Relaxed structures from a DFT study of interstitial Co in GaN (P63mc)

They can include metastable forms and reference structures, such as a clean host or a free molecule. Learned potentials proposed many of the starting structures, and made any amorphous part.

A periodic cell (CoGa36N36, net moment 1 μB), relaxed in DD-RSH-CAM with forces of up to 0.18 eV/Å left:
73
Lattice="9.5516 0 0 4.7758 8.2719 0 0 0 10.3689" pbc="T T T"
Co 9.547 0.186 1.594
N 9.521 1.99 1.869
N 4.764 4.548 1.948
N 7.945 4.587 1.944
N 11.136 4.585 1.945
N 6.396 7.249 1.933
N 12.691 7.258 1.938
N 3.199 1.829 1.955
N 6.326 1.83 1.954
N 9.541 7.337 1.952
Ga 4.765 0.897 2.593
Ga 3.167 3.667 2.586
Ga 6.364 3.667 2.586
Ga 9.54 3.715 2.587
Ga 7.965 6.402 2.587
Ga 11.12 6.403 2.587
Ga 1.709 0.937 2.716
Ga 7.822 0.941 2.712
Ga 4.768 6.327 2.658
N 4.769 0.911 4.546
N 3.179 3.668 4.54
N 6.36 3.668 4.54
N 9.545 3.677 4.54
N 7.958 6.426 4.54
N 11.132 6.426 4.539
N 1.619 0.922 4.618
N 7.92 0.923 4.617
N 4.77 6.408 4.581
Ga 3.207 1.849 5.222
Ga 6.331 1.849 5.221
Ga 9.544 1.841 5.176
Ga 4.769 4.569 5.2
Ga 7.949 4.589 5.178
Ga 11.14 4.589 5.178
Ga 6.369 7.333 5.189
Ga 9.545 7.346 5.186
Ga 12.722 7.334 5.188
N 9.539 1.835 7.122
N 4.764 4.57 7.138
N 7.936 4.588 7.122
N 11.142 4.588 7.123
N 6.357 7.335 7.128
N 9.54 7.348 7.132
N 12.722 7.335 7.127
N 3.189 1.838 7.152
N 6.338 1.837 7.153
Ga 1.588 0.91 7.739
Ga 7.939 0.909 7.738
Ga 9.539 3.684 7.736
Ga 4.764 0.906 7.797
Ga 3.171 3.67 7.789
Ga 6.357 3.67 7.789
Ga 4.764 6.412 7.752
Ga 7.952 6.423 7.765
Ga 11.129 6.423 7.765
N 1.602 0.923 9.674
N 4.768 0.913 9.746
N 7.934 0.921 9.673
N 3.174 3.667 9.74
N 6.363 3.667 9.739
N 9.544 3.723 9.671
N 4.769 6.397 9.686
N 7.963 6.427 9.707
N 11.127 6.427 9.709
Ga 9.542 1.893 10.251
Ga 6.362 7.337 10.319
Ga 12.727 7.336 10.319
Ga 3.166 1.825 10.36
Ga 6.369 1.825 10.36
Ga 4.768 4.586 10.362
Ga 7.953 4.598 10.359
Ga 11.135 4.598 10.359
Ga 9.544 7.344 10.362

A periodic cell (CoGa36N36, charge -1), relaxed in DD-RSH-CAM with forces of up to 0.31 eV/Å left:
73
Lattice="9.5516 0 0 4.7758 8.2719 0 0 0 10.3689" pbc="T T T"
Ga 6.352 1.841 0.003
Ga 4.765 4.599 0.021
Ga 7.968 4.596 0.019
Ga 6.364 7.375 0.019
Ga 9.549 7.362 0.013
Ga 12.721 7.353 0.004
N 3.134 1.472 1.814
Co 1.94 2.951 1.753
N 10.83 4.736 1.831
N 9.466 1.796 1.938
N 6.326 1.843 1.963
N 7.921 4.595 1.968
N 4.907 4.681 1.979
N 6.338 7.326 1.968
N 12.71 7.33 1.964
N 9.546 7.355 1.961
Ga 1.54 0.851 2.646
Ga 4.734 0.901 2.576
Ga 7.901 0.895 2.583
Ga 6.398 3.675 2.611
Ga 9.469 3.676 2.645
Ga 7.952 6.438 2.576
Ga 11.101 6.422 2.58
Ga 4.78 6.474 2.612
Ga 3.445 3.844 2.812
N 4.771 0.932 4.549
N 7.944 0.92 4.545
N 7.958 6.442 4.547
N 1.583 0.919 4.591
N 6.384 3.686 4.57
N 9.54 3.684 4.59
N 11.143 6.44 4.551
N 4.783 6.459 4.571
N 3.273 3.743 4.729
Ga 6.36 1.847 5.188
Ga 9.534 1.838 5.182
Ga 3.185 1.853 5.184
Ga 7.963 4.614 5.207
Ga 11.146 4.607 5.19
Ga 6.377 7.36 5.207
Ga 9.547 7.362 5.175
Ga 12.73 7.358 5.19
Ga 4.854 4.651 5.28
N 3.173 1.837 7.134
N 6.36 1.849 7.141
N 9.526 1.833 7.125
N 11.128 4.601 7.139
N 6.366 7.345 7.148
N 9.539 7.354 7.127
N 12.733 7.353 7.142
N 4.811 4.625 7.196
N 7.946 4.61 7.151
Ga 3.193 3.69 7.742
Ga 1.572 0.919 7.75
Ga 4.769 0.92 7.766
Ga 7.944 0.919 7.784
Ga 6.377 3.68 7.815
Ga 9.535 3.672 7.755
Ga 7.956 6.441 7.799
Ga 11.133 6.442 7.77
Ga 4.775 6.453 7.816
N 1.554 0.904 9.673
N 4.785 0.919 9.699
N 7.942 0.919 9.731
N 3.209 3.701 9.668
N 9.515 3.667 9.679
N 11.138 6.454 9.703
N 6.368 3.682 9.758
N 4.772 6.446 9.758
N 7.955 6.441 9.75
Ga 3.162 1.826 10.309
Ga 11.119 4.595 10.314
Ga 9.544 1.843 10.353

A periodic cell (CoGa36N36, charge -1, net moment 2 μB), relaxed in DD-RSH-CAM with forces of up to 0.13 eV/Å left:
73
Lattice="9.5516 0 0 4.7758 8.2719 0 0 0 10.3689" pbc="T T T"
Ga 6.359 1.84 0.002
Ga 4.755 4.592 0.007
Ga 7.949 4.599 0.007
Ga 6.357 7.357 0.007
Ga 9.549 7.36 0.014
Ga 12.724 7.359 0.001
Co 1.97 2.97 1.741
N 3.136 1.499 1.824
N 10.847 4.726 1.833
N 9.51 1.823 1.946
N 6.342 1.845 1.96
N 7.902 4.609 1.955
N 4.896 4.674 1.96
N 6.34 7.304 1.955
N 12.719 7.343 1.96
N 9.55 7.357 1.962
Ga 1.536 0.794 2.648
Ga 4.756 0.905 2.586
Ga 7.923 0.908 2.587
Ga 6.39 3.673 2.614
Ga 9.415 3.704 2.647
Ga 7.957 6.441 2.582
Ga 11.115 6.437 2.588
Ga 4.774 6.468 2.614
Ga 3.477 3.874 2.864
N 4.771 0.934 4.546
N 7.95 0.924 4.541
N 7.957 6.442 4.543
N 11.144 6.438 4.548
N 1.588 0.916 4.578
N 6.376 3.688 4.57
N 9.541 3.689 4.577
N 4.78 6.451 4.57
N 3.257 3.73 4.739
Ga 3.187 1.841 5.202
Ga 6.364 1.846 5.189
Ga 9.539 1.841 5.181
Ga 7.957 4.616 5.212
Ga 11.139 4.612 5.205
Ga 6.376 7.353 5.212
Ga 9.548 7.361 5.174
Ga 12.732 7.361 5.19
Ga 4.849 4.648 5.298
N 3.175 1.832 7.149
N 6.364 1.847 7.138
N 9.533 1.837 7.122
N 9.54 7.354 7.123
N 12.733 7.358 7.139
N 4.798 4.617 7.213
N 7.944 4.608 7.153
N 11.127 4.604 7.151
N 6.364 7.345 7.152
Ga 1.57 0.915 7.754
Ga 4.779 0.914 7.76
Ga 7.948 0.921 7.777
Ga 3.182 3.683 7.758
Ga 6.375 3.674 7.811
Ga 9.531 3.672 7.755
Ga 7.958 6.442 7.794
Ga 4.769 6.454 7.812
Ga 11.134 6.451 7.761
N 1.555 0.899 9.684
N 4.797 0.909 9.697
N 7.947 0.922 9.729
N 3.177 3.681 9.702
N 9.508 3.67 9.687
N 7.956 6.441 9.746
N 11.137 6.469 9.699
N 6.356 3.677 9.752
N 4.762 6.437 9.754
Ga 3.184 1.783 10.27
Ga 9.538 1.84 10.345
Ga 11.092 4.635 10.274

A periodic cell (CoGa36N36, charge +3, net moment 2 μB), relaxed in DD-RSH-CAM with forces of up to 0.17 eV/Å left:
73
Lattice="9.5516 0 0 4.7758 8.2719 0 0 0 10.3689" pbc="T T T"
Ga 3.194 1.841 0.015
Ga 6.359 1.845 0.011
Ga 4.779 4.582 0.01
Ga 7.959 4.593 -0.001
Ga 11.158 4.595 0
Ga 9.56 7.362 0
Co 0.026 0.014 0.99
N 9.552 1.811 1.949
N 7.959 4.591 1.948
N 11.147 4.593 1.949
N 6.347 7.36 1.948
N 9.555 7.351 1.949
N 12.764 7.365 1.937
N 3.202 1.844 1.965
N 6.352 1.844 1.961
N 4.777 4.572 1.959
Ga 4.778 0.916 2.596
Ga 3.187 3.673 2.596
Ga 6.365 3.67 2.594
Ga 9.554 3.679 2.581
Ga 7.968 6.428 2.582
Ga 11.137 6.427 2.582
Ga 1.686 0.968 2.695
Ga 7.874 0.963 2.683
Ga 4.776 6.332 2.682
N 4.783 0.93 4.547
N 3.198 3.673 4.547
N 6.368 3.674 4.546
N 9.56 3.667 4.528
N 7.958 6.442 4.527
N 11.161 6.442 4.526
N 1.607 0.926 4.601
N 7.964 0.924 4.595
N 4.783 6.432 4.595
Ga 6.369 1.85 5.22
Ga 3.211 1.852 5.225
Ga 9.564 1.851 5.216
Ga 4.788 4.591 5.219
Ga 7.969 4.602 5.161
Ga 11.163 4.603 5.162
Ga 6.386 7.355 5.215
Ga 9.567 7.366 5.163
Ga 12.74 7.355 5.215
N 7.952 4.588 7.098
N 11.154 4.59 7.1
N 9.554 7.36 7.1
N 3.183 1.834 7.166
N 6.369 1.835 7.16
N 9.552 1.842 7.165
N 4.777 4.593 7.159
N 6.374 7.346 7.165
N 12.732 7.347 7.163
Ga 9.55 3.704 7.715
Ga 7.986 6.413 7.716
Ga 11.116 6.415 7.721
Ga 1.589 0.913 7.779
Ga 4.772 0.91 7.788
Ga 7.955 0.914 7.778
Ga 3.178 3.672 7.788
Ga 6.368 3.672 7.787
Ga 4.773 6.427 7.778
N 4.778 0.915 9.737
N 3.183 3.677 9.736
N 6.378 3.68 9.736
N 9.557 3.775 9.666
N 8.048 6.387 9.666
N 11.076 6.393 9.671
N 1.568 0.903 9.772
N 7.983 0.911 9.766
N 4.782 6.455 9.766
Ga 9.546 2.025 10.212
Ga 6.528 7.251 10.215
Ga 12.588 7.265 10.239

A periodic cell (CoGa36N36, charge +3, net moment 4 μB), relaxed in DD-RSH-CAM:
73
Lattice="9.5516 0 0 4.7758 8.2719 0 0 0 10.3689" pbc="T T T"
Ga 3.202 1.844 0.004
Ga 6.364 1.844 0.005
Ga 4.782 4.58 0.006
Co 9.554 0.118 1.159
N 9.557 1.777 1.919
N 7.954 4.589 1.942
N 11.152 4.588 1.942
N 6.304 7.384 1.915
N 9.553 7.356 1.944
N 12.804 7.382 1.914
N 3.206 1.847 1.956
N 6.349 1.848 1.956
N 4.778 4.569 1.955
Ga 4.777 0.921 2.609
Ga 3.193 3.672 2.611
Ga 6.363 3.673 2.611
Ga 9.552 3.714 2.596
Ga 7.98 6.419 2.59
Ga 11.124 6.418 2.592
Ga 1.753 0.96 2.744
Ga 7.801 0.96 2.745
Ga 4.778 6.3 2.71
N 4.783 0.928 4.549
N 3.198 3.671 4.55
N 9.558 3.664 4.526
N 7.956 6.442 4.521
N 11.161 6.442 4.522
N 1.606 0.921 4.616
N 7.957 0.922 4.616
N 6.367 3.671 4.551
N 4.783 6.424 4.599
Ga 3.215 1.853 5.231
Ga 6.348 1.854 5.232
Ga 9.557 1.851 5.217
Ga 4.782 4.573 5.224
Ga 7.954 4.594 5.158
Ga 11.162 4.593 5.158
Ga 6.382 7.339 5.216
Ga 12.734 7.339 5.217
Ga 9.558 7.363 5.163
N 7.949 4.591 7.101
N 11.158 4.59 7.1
N 9.553 7.358 7.107
N 3.19 1.835 7.17
N 6.365 1.836 7.171
N 9.553 1.843 7.177
N 4.778 4.586 7.167
N 6.375 7.34 7.164
N 12.733 7.341 7.165
Ga 1.607 0.909 7.743
Ga 7.95 0.91 7.744
Ga 9.553 3.724 7.694
Ga 7.99 6.415 7.716
Ga 11.118 6.415 7.716
Ga 4.778 0.909 7.785
Ga 3.182 3.676 7.781
Ga 6.373 3.676 7.782
Ga 4.778 6.421 7.755
N 4.784 0.916 9.741
N 3.187 3.677 9.739
N 6.38 3.677 9.739
N 9.557 3.778 9.663
N 8.032 6.396 9.68
N 11.087 6.398 9.679
N 1.577 0.901 9.763
N 7.991 0.901 9.767
N 4.783 6.459 9.761
Ga 9.56 1.998 10.062
Ga 6.498 7.267 10.198
Ga 12.619 7.266 10.199
Ga 7.954 4.593 10.362
Ga 11.162 4.593 10.36
Ga 9.558 7.363 10.361

A periodic cell (CoGa36N36, charge +2, net moment 1 μB), relaxed in DD-RSH-CAM with forces of up to 0.18 eV/Å left:
73
Lattice="9.5516 0 0 4.7758 8.2719 0 0 0 10.3689" pbc="T T T"
Ga 3.178 1.831 0.027
Ga 6.356 1.84 0.017
Ga 4.775 4.574 0.015
Ga 7.955 4.592 0.002
Ga 11.159 4.593 0.001
Ga 9.559 7.364 0.001
Co 0.017 0.01 0.875
N 9.556 1.825 1.933
N 7.964 4.598 1.948
N 11.158 4.604 1.949
N 6.349 7.366 1.928
N 9.566 7.357 1.949
N 12.815 7.395 1.901
N 3.199 1.844 1.97
N 6.358 1.846 1.964
N 4.781 4.577 1.962
Ga 4.781 0.926 2.613
Ga 3.194 3.674 2.612
Ga 6.37 3.675 2.608
Ga 9.561 3.695 2.601
Ga 7.977 6.432 2.598
Ga 11.156 6.439 2.587
Ga 1.664 0.961 2.675
Ga 7.902 0.974 2.671
Ga 4.794 6.351 2.67
N 9.562 3.675 4.538
N 7.963 6.443 4.536
N 11.168 6.447 4.526
N 1.6 0.923 4.588
N 4.781 0.931 4.557
N 7.965 0.927 4.585
N 3.198 3.672 4.556
N 6.371 3.675 4.552
N 4.786 6.43 4.585
Ga 3.195 1.843 5.22
Ga 6.364 1.847 5.213
Ga 9.559 1.847 5.207
Ga 4.783 4.583 5.212
Ga 7.96 4.595 5.162
Ga 11.161 4.598 5.16
Ga 6.38 7.353 5.206
Ga 9.563 7.365 5.16
Ga 12.745 7.356 5.205
N 7.95 4.586 7.108
N 11.154 4.588 7.106
N 9.553 7.359 7.106
N 3.169 1.825 7.179
N 6.366 1.832 7.167
N 9.55 1.84 7.167
N 4.774 4.587 7.164
N 6.371 7.345 7.167
N 12.734 7.348 7.166
Ga 9.553 3.704 7.706
Ga 7.987 6.416 7.706
Ga 11.119 6.416 7.706
Ga 1.576 0.907 7.792
Ga 4.772 0.912 7.781
Ga 7.959 0.918 7.774
Ga 3.179 3.669 7.78
Ga 6.37 3.672 7.779
Ga 4.777 6.423 7.769
N 4.768 0.915 9.741
N 3.178 3.665 9.741
N 6.377 3.676 9.74
N 9.556 3.784 9.665
N 8.054 6.382 9.666
N 11.068 6.388 9.667
N 1.524 0.877 9.823
N 7.99 0.904 9.778
N 4.78 6.45 9.768
Ga 12.577 7.252 10.221
Ga 9.529 2.06 10.261
Ga 6.541 7.216 10.253

A periodic cell (CoGa36N36, charge +2, net moment 3 μB), relaxed in DD-RSH-CAM with forces of up to 0.25 eV/Å left:
73
Lattice="9.5516 0 0 4.7758 8.2719 0 0 0 10.3689" pbc="T T T"
Ga 3.202 1.847 0.015
Ga 6.367 1.846 0.014
Ga 4.783 4.589 0.013
Ga 7.957 4.592 0.002
Ga 11.159 4.594 0.001
Ga 9.559 7.364 0.001
Co 0.01 0.004 0.96
N 9.552 1.803 1.932
N 7.96 4.592 1.948
N 11.144 4.59 1.949
N 6.342 7.364 1.933
N 9.551 7.35 1.949
N 12.755 7.36 1.937
N 3.202 1.845 1.964
N 6.351 1.845 1.962
N 4.777 4.572 1.961
Ga 4.778 0.918 2.609
Ga 3.187 3.674 2.609
Ga 6.367 3.673 2.607
Ga 9.552 3.68 2.593
Ga 7.967 6.427 2.593
Ga 11.137 6.426 2.593
Ga 1.681 0.966 2.691
Ga 7.874 0.961 2.687
Ga 4.773 6.333 2.685
N 9.558 3.67 4.532
N 7.96 6.439 4.532
N 11.155 6.438 4.532
N 1.605 0.925 4.597
N 4.783 0.928 4.554
N 7.96 0.924 4.593
N 3.197 3.675 4.554
N 6.368 3.675 4.552
N 4.782 6.428 4.593
Ga 3.205 1.849 5.219
Ga 6.36 1.848 5.217
Ga 9.556 1.847 5.205
Ga 4.782 4.582 5.217
Ga 7.959 4.593 5.162
Ga 11.156 4.593 5.162
Ga 6.38 7.349 5.204
Ga 12.734 7.349 5.203
Ga 9.558 7.362 5.162
N 7.952 4.587 7.108
N 11.155 4.587 7.108
N 9.553 7.362 7.108
N 3.186 1.836 7.169
N 6.371 1.835 7.167
N 9.554 1.841 7.162
N 4.778 4.595 7.167
N 6.374 7.348 7.162
N 12.732 7.348 7.162
Ga 9.554 3.705 7.707
Ga 7.989 6.417 7.707
Ga 11.119 6.417 7.707
Ga 1.595 0.917 7.771
Ga 4.779 0.914 7.782
Ga 7.963 0.917 7.769
Ga 3.184 3.677 7.781
Ga 6.372 3.676 7.779
Ga 4.778 6.433 7.768
N 4.785 0.917 9.741
N 3.188 3.682 9.741
N 6.379 3.681 9.739
N 9.558 3.776 9.668
N 8.05 6.386 9.668
N 11.07 6.389 9.668
N 1.582 0.911 9.768
N 7.993 0.907 9.77
N 4.784 6.468 9.77
Ga 9.56 2.033 10.225
Ga 6.542 7.26 10.225
Ga 12.576 7.259 10.228

A periodic cell (CoGa36N36, charge +1, net moment 2 μB), relaxed in HSE06 with forces of up to 0.16 eV/Å left:
73
Lattice="9.5516 0 0 4.7758 8.2719 0 0 0 10.3689" pbc="T T T"
Ga 3.187 1.85 0.029
Ga 6.359 1.849 0.029
Ga 4.773 4.595 0.029
Ga 7.949 4.599 0.023
Ga 11.15 4.599 0.022
Ga 9.55 7.37 0.021
Co 9.551 0.009 0.968
N 3.187 1.849 1.98
N 6.351 1.849 1.98
N 9.543 1.869 1.986
N 4.77 4.588 1.98
N 7.954 4.601 1.969
N 11.139 4.601 1.969
N 6.381 7.344 1.984
N 12.716 7.348 1.984
N 9.547 7.359 1.968
Ga 4.77 0.925 2.618
Ga 3.179 3.682 2.618
Ga 6.363 3.682 2.618
Ga 9.547 3.695 2.618
Ga 7.965 6.434 2.616
Ga 11.131 6.436 2.615
Ga 1.636 0.954 2.669
Ga 7.905 0.955 2.668
Ga 4.771 6.38 2.667
N 1.595 0.93 4.594
N 4.775 0.933 4.568
N 7.955 0.931 4.594
N 3.187 3.683 4.568
N 6.364 3.683 4.568
N 9.552 3.686 4.566
N 4.776 6.438 4.594
N 7.959 6.443 4.565
N 11.144 6.444 4.564
Ga 3.191 1.852 5.221
Ga 6.357 1.852 5.221
Ga 9.551 1.854 5.211
Ga 4.774 4.593 5.221
Ga 7.954 4.602 5.187
Ga 11.148 4.602 5.187
Ga 6.372 7.358 5.21
Ga 9.551 7.367 5.186
Ga 12.73 7.358 5.21
N 7.946 4.596 7.137
N 11.145 4.596 7.137
N 9.546 7.366 7.136
N 3.178 1.842 7.172
N 6.36 1.843 7.171
N 9.546 1.845 7.17
N 4.77 4.598 7.172
N 6.364 7.356 7.17
N 12.727 7.356 7.17
Ga 9.546 3.702 7.743
Ga 7.973 6.428 7.743
Ga 11.12 6.429 7.743
Ga 1.587 0.924 7.791
Ga 4.77 0.923 7.797
Ga 7.952 0.925 7.788
Ga 3.177 3.681 7.797
Ga 6.363 3.682 7.797
Ga 4.771 6.436 7.788
N 9.55 3.757 9.702
N 8.021 6.405 9.701
N 11.081 6.406 9.702
N 1.59 0.927 9.768
N 4.774 0.926 9.755
N 7.957 0.928 9.766
N 3.181 3.685 9.755
N 6.368 3.686 9.755
N 4.775 6.44 9.765
Ga 9.548 1.997 10.283
Ga 6.495 7.285 10.282
Ga 12.606 7.287 10.279

A periodic cell (CoGa36N36, charge +2, net moment 3 μB), relaxed in DD-RSH-CAM with forces of up to 0.15 eV/Å left:
73
Lattice="9.5516 0 0 4.7758 8.2719 0 0 0 10.3689" pbc="T T T"
Ga 6.374 1.849 0
Ga 4.787 4.6 0.011
Ga 7.958 4.601 0.01
Ga 6.374 7.345 0.01
Ga 9.549 7.349 0.002
Ga 12.75 7.349 0
Co 1.599 2.759 1.018
N 6.37 1.839 1.948
N 3.161 1.851 1.938
N 9.58 1.851 1.935
N 11.146 4.566 1.939
N 9.551 7.349 1.948
N 12.74 7.349 1.948
N 4.794 4.602 1.961
N 7.945 4.603 1.96
N 6.37 7.33 1.959
Ga 4.786 0.913 2.591
Ga 7.955 0.913 2.592
Ga 6.37 3.678 2.605
Ga 4.781 6.43 2.605
Ga 7.959 6.43 2.606
Ga 11.146 6.441 2.591
Ga 1.595 0.809 2.696
Ga 3.279 3.728 2.699
Ga 9.461 3.729 2.696
N 4.776 0.926 4.532
N 7.975 0.926 4.532
N 11.151 6.427 4.533
N 1.599 0.913 4.598
N 3.197 3.682 4.6
N 6.375 3.686 4.55
N 9.552 3.683 4.598
N 4.79 6.432 4.551
N 7.96 6.432 4.551
Ga 3.198 1.835 5.208
Ga 6.375 1.848 5.16
Ga 9.551 1.836 5.208
Ga 4.798 4.607 5.218
Ga 7.95 4.606 5.218
Ga 11.149 4.607 5.208
Ga 6.374 7.336 5.218
Ga 9.552 7.351 5.159
Ga 12.749 7.351 5.16
N 6.369 1.846 7.107
N 9.544 7.345 7.106
N 12.746 7.345 7.107
N 3.191 1.832 7.165
N 9.548 1.833 7.164
N 4.779 4.594 7.165
N 7.959 4.594 7.165
N 11.145 4.599 7.165
N 6.369 7.347 7.165
Ga 4.806 0.9 7.71
Ga 7.935 0.902 7.712
Ga 11.145 6.465 7.71
Ga 1.593 0.913 7.763
Ga 3.19 3.676 7.761
Ga 6.37 3.671 7.781
Ga 9.55 3.676 7.763
Ga 4.775 6.433 7.781
Ga 7.965 6.433 7.781
N 4.86 0.874 9.671
N 7.891 0.877 9.672
N 6.374 3.674 9.739
N 4.779 6.436 9.739
N 7.97 6.437 9.739
N 11.149 6.526 9.671
N 1.598 0.947 9.762
N 3.167 3.664 9.76
N 9.581 3.664 9.762
Ga 3.34 1.751 10.208
Ga 9.406 1.752 10.218
Ga 11.148 4.771 10.208
